{"compound": "triclinic Rb2 S4 Se1 Te1", "space_group": "P1", "method": "GW (G₀W₀@r2SCAN)", "calculated E_gap [eV]": 2.41}
{"compound": "β-PbO", "space_group": "Pbcm", "method": "evGW0@PBEsol", "calculated E_gap [eV]": 2.66, "expt.": "band gap = 2.7 eV (at an unstated temperature)"}
{"compound": "C49 TiSi₂", "method": "HSE", "calculated E_gap [eV]": 0.00, "expt.": "band gap = 0 eV (C49, metallic, no gap)"}
{"compound": "rhombohedral Co3 Ir3 Ti2", "space_group": "R3̄m", "system": "(1,1) superlattice", "method": "r²SCAN", "calculated E_gap [eV]": 0.00}